| Compound | Symmetry | System | Functional | Remark | Calculated band gap [eV] | expt. |
|---|---|---|---|---|---|---|
| tetragonal Cu$_{3}$AsS$_{4}$ | - | P = 6 GPa | HSE06 | - | 0.93 | Cu3AsS4 (I-42m) at ambient pressure: band gap = 1.2 eV |
| monoclinic Ca$_{4}$GeTe$_{2}$S$_{3}$ | #5 | -0.8% uniaxial deformation along [100] | HSE06 | - | 2.51 | - |
| monoclinic BaSrIn$_{4}$O$_{8}$ | #6 | - | optB88-vdW | - | 2.04 | - |
| tetragonal Ca$_{2}$Ti$_{2}$As$_{2}$OCl$_{2}$ | #139 | under biaxial strain of -1.5% in the (001) plane | HSE06 | - | 0.00 | - |
| trigonal SrMnSeO$_{6}$ | #149 | using the SrMnSO$_{6}$ cell parameters | GW (G₀W₀@HSE06) | - | 4.15 | - |
| Ni2Cu | P2/m | - | r2SCAN | - | 0.00 | - |
| monoclinic C$_{24}$H$_{12}$ | #14 | P = 4 GPa | HSE06+D3 | - | 2.78 | C24H12 (P21/c): optical gap = 2.8 eV (film, 100 nm, electron energy-loss spectroscopy) |
| trigonal Cd$_{3}$Zn$_{3}$Se$_{5}$Te | #156 | under biaxial strain of -0.8% in the (0001) plane | MS-PBEl | - | 0.66 | - |
| rhombohedral Sb$_{3}$AsN$_{12}$ | #160 | - | rev-vdW-DF2 | doubtful: the gap is so narrow that the bands may be crossed or inverted | 0.05 | - |
| monoclinic Y$_{2}$GaAlN$_{4}$ | #12 | - | LDA (VWN) | - | 0.97 | - |
| monoclinic La$_{6}$Bi$_{3}$PTe$_{2}$ | #12 | - | HSE06 | - | 0.00 | - |
| orthorhombic Y$_{2}$RuNiGe$_{4}$ | #38 | - | r2SCAN | - | 0.00 | - |
| monoclinic Cu$_{4}$Sb$_{4}$Se$_{3}$STe$_{4}$ | #6 | - | TASK | - | 0.79 | - |
| UGeSe | I4/mmm | +1% uniaxial strain along [001] | PBEsol+SOC | doubtful | 0.00 | - |
| orthorhombic GeBi$_{2}$ | #55 | - | LDA | - | 0.00 | - |
| gamma-Ni$_{2}$SiO$_{4}$ | - | -1.5% uniaxial deformation along [111] | mBJ | - | 4.33 | - |
| rhombohedral Ge$_{6}$SnSe$_{8}$ | #148 | +3.6% shear, axes [1$\bar{1}$00] and [0001] | HSE06 | - | 0.84 | - |
| BaTi4O9 | Pmmn | - | HSE06 | - | 4.41 | band gap = 3.7 eV |
| tetragonal Li$_{2}$BaCrO$_{4}$ | #121 | using the Li$_{2}$SrCrO$_{4}$ cell parameters | HSE06 | - | 3.32 | - |
| orthorhombic CTe$_{2}$ | #60 | under biaxial strain of +2.4% in the (001) plane | DD-PBE0 | - | 2.12 | - |
| RhNiSi3Ge | P21/m | - | PBEsol | - | 0.00 | - |
| trigonal Ca$_{3}$Sc$_{3}$Sn$_{2}$TaO$_{14}$ | #150 | P = 6 GPa | PBEsol | - | 2.99 | - |
| rhombohedral NaCu$_{3}$S$_{2}$ | #166 | - | HSE06 | doubtful | 0.84 | - |
| tetragonal V$_{5}$Ru$_{3}$ | #123 | under biaxial strain of +1.5% in the (001) plane | HSE06 | - | 0.00 | - |
| Pb2HfO4 | I4/mmm | on the lattice of Ba2HfO4 | HSE06 | - | 2.74 | - |
| La2Cr2C3 | C2/m | - | PBEsol+DMFT | - | 0.00 | - |
| monoclinic Co$_{2}$Ag$_{2}$Rh$_{3}$ | #8 | - | HSEsol | doubtful: the cell isn't fully relaxed | 0.00 | - |
| Cu2MnZrS4 | Fmm2 | - | HSE06 | - | 2.44 | - |
| C20H12F2N4O4 | C2/c | +0.5% biaxial strain in the (100) plane | HSE06+D3(BJ) | - | 2.50 | - |
| cubic Ba$_{2}$NiO$_{4}$ | #227 | - | MS1 | - | 0.00 | - |
| MgCd2Sn2Se5 | R3m | R3m order with 30% unlike pairs | PBEsol | - | 0.00 | - |
| HgTlN3O6 | R3 | - | HSE06 | - | 2.68 | - |